DFT results

formula & space group & theory & volume per atom [Å3/atom] & measured \\
\hline
Al$_4$W$_3$N$_8$ & P6$_3$/mmc & r²SCAN & 9.4 & - \\
orthorhombic BaCl$_2$ & - & r²SCAN+rVV10 & 28.9 & volume = 29.24 Å³/atom (diffraction) \\
Sr$_7$Bi$_2$Sn$_{23}$O$_{32}$ & P1 & r²SCAN & 18.8 & - \\
Sr$_{32}$Se$_{31}$ & Pm-3m & r²SCAN & 31.3 & - \\
Hf$_3$InB$_5$ & P-6m2 & PBEsol & 11.8 & - \\
Sr$_3$PbTeSe$_3$ & Pm-3m & r²SCAN+rVV10 & 31.8 & - \\
TiClF$_3$ & I4$_1$/a & r²SCAN & 17.6 & - \\
CsSc$_4$O$_2$N$_3$ & R-3m & r²SCAN+rVV10 & 13.1 & - \\